DFT results

| Crystal | Space group | Case | Method | Result | observed |
|---|---|---|---|---|---|
| pseudocubic CdIn₂Se₄ | - | -0.5% equibiaxial strain in (001) | rev-vdW-DF2 | theoretical min. direct gap 0.815 eV | unstrained CdIn2Se4 (pseudocubic, P-42m): smallest direct gap = 1.72 eV (300 K, optical) |
| trigonal Ti₄Hf₂CN | P-3m1, No. 164 | - | PBEsol+SOC | DOS within ~0.2 eV of EF 0.855 states/eV per atom | - |
| orthorhombic HfPbSi₂O₈ | Pmmm, No. 47 | - | SevenNet-l3i5 (machine-learned potential) | bulk modulus 178 GPa | - |
| cubic ThB₁₂ | Fm-3m, No. 225 | +1.2% equibiaxial strain in (111) | DFT (PBEsol) | mean atomic volume 8.5 Å3/atom | - |
| tetragonal LaAlO₃ | I4/mcm, No. 140 | - | DFT (PBE) | mean atomic volume 11.1 Å3/atom | LaAlO3 (Pm-3m): volume = 11.11 Å³/atom (diffraction) |
| monoclinic ordered Hf₀.₅Ti₀.₅O₂ | Pc, No. 7 | - | DFT-LDA | theoretical min. direct gap 3.020 eV | - |
| monoclinic Ti₃Ni₃Al₂ | Pm, No. 6 | - | MEAM (force field) | mean atomic volume 13.8 Å3/atom | - |
| trigonal WMoS₃Te | P3m1, No. 156 | +1% equibiaxial strain in (0001) | PBE+D3(BJ) | reciprocal of the direction-averaged inverse hole effective mass 0.780 m₀; E_strained − E_unstrained 2.782 meV per atom; ⟨σ∥⟩ (tension positive) 2.475 GPa | - |
| orthorhombic Zr₂Fe₂NiSi₄ | Cmce, No. 64 | - | DFT (PBE) | maximum local spin moment 0.740 μB | - |
| rhombohedral Mg₂Ge₂N₃Cl₃ | R3, No. 146 | - | PET-OMAD-S (machine-learned potential) | mean atomic volume 15.1 Å3/atom | - |
| B2 RuAl | Pm-3m | - | rev-vdW-DF2 | DOS within ~0.2 eV of EF 0.802 states/eV per atom; Fermi-surface average of vF 5.553 10⁵ m/s; modulus of rigidity (Hill average) 107.0 GPa; modulus of elasticity (Hill average) 273.4 GPa; elastic stiffness c11 319.6 GPa; elastic stiffness c12 148.0 GPa | shear modulus = 106 GPa (polycrystal, experimental column of Table 8), Young's modulus = 267 GPa (B2) |
| orthorhombic InB₅As₆ | Amm2, No. 38 | 6 GPa | rev-vdW-DF2 | mean atomic volume 17.2 Å3/atom | - |
| WSeTe | - | two-dimensional (2D) nanosheet | SevenNet-0 (machine-learned potential) | E_f -0.38 eV/atom | - |
| Sr2PdO3 | Immm | +0.75% biaxial strain in the (100) plane | DFT (PBE) | cell parameter a 3.569 angstrom; b 4.063 angstrom; lattice constant c 12.98 angstrom; calculated density 5.816 g cm⁻³; mean nearest-neighbour (NN) spacing 2.205 angstrom; shortest bond length from O to its first coordination sphere 2.032 angstrom | Sr2PdO3 (Immm): a = 3.531 Å (295 K, powder X-ray diffraction, on the paper's own axes); unstrained Sr2PdO3 (Immm): density = 6.06 g/cm³ (X-ray density, X-ray powder diffraction) |
| orthorhombic ordered Si₁.₅Ge₀.₅Pd | F222, No. 22 | - | r2SCAN meta-GGA | E_f 0.10 eV/atom | - |
| monoclinic TiGe₃O₈ | C2/m, No. 12 | - | DFT (PBE) | calculated density 5.438 g cm⁻³; mean nearest-neighbour (NN) spacing 1.914 angstrom; cell parameter a 9.045 angstrom; b 5.874 angstrom; lattice constant c 4.526 angstrom; cell angle beta (conventional cell) 90.21 deg | - |